Task: estimate the BEEF-vdW result for Hf3Ti5Zn2 [Amm2].
Answer: calculated energy gap 0.00 eV

Q: What does HISS+SOC give for the (101) surface of Nb2Co [I4/mcm] (7.7 Å film)?
A: The calculated energy gap is 0.00 eV.

Q: What does HSE06 hybrid DFT give for VO2 [P-1, #2] (remark: doubtful)?
A: The calculated energy gap is 1.74 eV.
Measurements on it find a band gap of 0.6 eV (infrared micro-reflectance and micro-ellipsometry).

Q: What does HSE06 hybrid DFT give for a (1 1 0)-oriented surface of Fe4TaHf5 [P4/mmm, #123] (6.6-Å-thick slab)?
A: The calculated energy gap is 0.00 eV.

Q: What does r²SCAN+rVV10 give for CoPSe [Pbca]?
A: The calculated energy gap is 0.85 eV.

Q: What does HSE06 hybrid DFT give for a (0 1 0)-oriented surface of Bi2Ti [Fddd, #70] (7.6-Å-thick slab)?
A: The calculated energy gap is 0.00 eV.

Task: estimate the TM result for the (010) surface of CrIrNi [P21/m] (4.2 Å film).
Answer: calculated energy gap 0.00 eV

Q: What does HSE06+D3(BJ) give for RuAgAuO5 [Imm2]?
A: The calculated energy gap is 1.70 eV.

Task: estimate the r2SCAN meta-GGA result for Ba2SiS4 [Ama2, #40].
Answer: calculated energy gap 3.47 eV

Task: estimate the HSEsol result for a 2D slab of CrSnInF6 [P3, #143] (1-layer).
Answer: calculated energy gap 4.19 eV

Task: estimate the r2SCAN meta-GGA result for Sr6SeTe5 [C2/m, #12].
Answer: calculated energy gap 2.18 eV

Q: What does r2SCAN meta-GGA give for a (1 1 0)-oriented surface of CoFeMnTi [F-43m, #216] (4.0-Å-thick slab) (remark: doubtful)?
A: The calculated energy gap is 0.00 eV.